DFT results

Hf4CN2S2 (No. 166), wavelength: 633, thickness: 10 | r²SCAN | flat-surface solar absorptance 59 % | visible light transmission (VLT) at 10 nm film thickness 62 % | spectral width of the hyperbolic region 0.65 eV | difference in reflectivity between polarization directions at a wavelength of 633 nm 21 points
thallium(III) arsenate (No. 82) | r²SCAN | electron effective mass m* 0.61 mₑ
Ca2ScVO6 (No. 146) | r2SCAN, for one domain at 0 K | magnitude of the longitudinal piezoelectric coefficient d33 along c 28.0 pC/N
InAlSe3 (Cmc21) | r2SCAN+rVV10 | net spin moment 0.00 μ_B/atom
NbSCl (No. 216) | vdW-DF-cx | atomic volume 20.1 Å^3/atom
ScReC2 (No. 160) | r²SCAN | formation energy from the elements -0.39 eV/atom
Lu3Ge2F17 (No. 2) | r²SCAN | net spin moment 0.00 μ_B/atom
AgSb2Se3Cl (No. 11) | r2SCAN+rVV10 (remark: without LO-TO splitting) | ω_max(Γ) 233 cm-1
TiTcAl6 (No. 65) | r²SCAN | net spin moment 0.05 μ_B/atom
WTcP2 (No. 187) | r²SCAN | mass density 10.05 g/cm³ | energy relative to competing phases 50 meV per atom | E_coh per atom 5.73 eV/atom | electronic DOS g(EF) 0.39 per eV per atom
Tl4PbO3 (No. 166) | optB86b-vdW | mass density 10.10 g/cm³ | energy relative to competing phases 39 meV per atom
Li2CuSb (No. 216) | r²SCAN | mass density 5.29 g/cm³ | energy relative to competing phases 33 meV per atom | E_coh per atom 2.87 eV/atom
SrGa4 (No. 139) | r2SCAN, from the optical spectrum | plasma frequency ωp of the free electrons 4.84 eV
Rb2TeI2Cl4 (C2/m) | HSE | computed lowest direct bandgap 2.85 eV
RbAuO2 (No. 63) | r2SCANh | atomic volume 21.5 Å^3/atom; vs observed: volume 20.89 Å³/atom (diffraction)
K2CaSnTe4 (No. 121) | HSE | computed lowest direct bandgap 1.75 eV | bandgap calculated with spin–orbit coupling (SOC) 1.64 eV
rubidium germanium iodide (No. 9) | r2SCAN+rVV10 | net spin moment 0.00 μ_B/atom
BaCaPt (Pnma), compare: mixture | DFT-LDA | computed LDA band gap 0.00 eV
RbB2F7 (No. 5) | PBE0 | formation energy from the elements -3.08 eV/atom
YbNi2GeP (No. 107) | r²SCAN | r2SCAN square-wire resistivity ρ (w = 8 nm, T = 300 K) 21.2 micro-ohm cm
Na3PaTe4 (No. 217) | r2SCAN+rVV10 | static εr 20.4
V2IrB2 (No. 127) | r2SCAN, from the optical spectrum | plasma frequency ωp of the free electrons 3.26 eV
Bi(TeO3)F (No. 14) | r2SCAN+D4 | frequency of the softest optical mode at the Brillouin-zone center 33 cm-1 | highest phonon frequency at Γ with the non-analytical term correction 764 cm-1 | smallest principal static dielectric constant 13.51
TlBiCl4 (P2/c) | r2SCAN+rVV10 | net spin moment 0.00 μ_B/atom